First-principles data

r2SCAN gives ScAlCO in P63mc a volume of 11.6 Å³ per atom. When ScAlCO (R-3m) is measured, the volume is 11.55 Å³/atom (293 K, diffraction).